Computed values

formula & space group & system & theory & result & measured \\
\hline
tau-MnAl & P4/mmm, #123 & biaxially strained by -1.6% in the (110) plane & HSE03 & net magnetic moment μ 1.82 Bohr magnetons per atom & - \\
YAsTe & P4/nmm, #129 & external pressure of 4.5 GPa & AM05 & mean atomic volume 23.0 Å3/atom & - \\
alpha-GeSe & - & [010] axis strained uniaxially by -1% & r2SCAN+rVV10 & mean atomic volume 23.8 Å3/atom & unstrained GeSe (Pnma): volume 22.57 Å³/atom (diffraction) \\
CsKBi$_2$O$_4$ & C2, #5 & - & TASK & CBM effective mass 0.99 m_e & - \\
Ba$_2$SrCaO$_4$ & P2/m, #10 & [100], [010] shear strain component = +1.8% & HSE06+BSE & refractive index n at 589 nm with electron-hole interaction 2.096 & - \\
Be$_2$Hg$_2$ZnS$_5$ & I-4m2, #119 & - & r²SCAN & lowest Γ-point phonon frequency excluding acoustic modes (imaginary reported as negative) 20.13 cm-1 & - \\
Hf$_2$Zr$_2$CN$_3$ & P3m1, #156 & - & HISS & mean atomic volume 11.9 Å3/atom & - \\
SrTiPt$_2$In & I-4m2, #119 & - & HSE06 & mean atomic volume 21.7 Å3/atom & - \\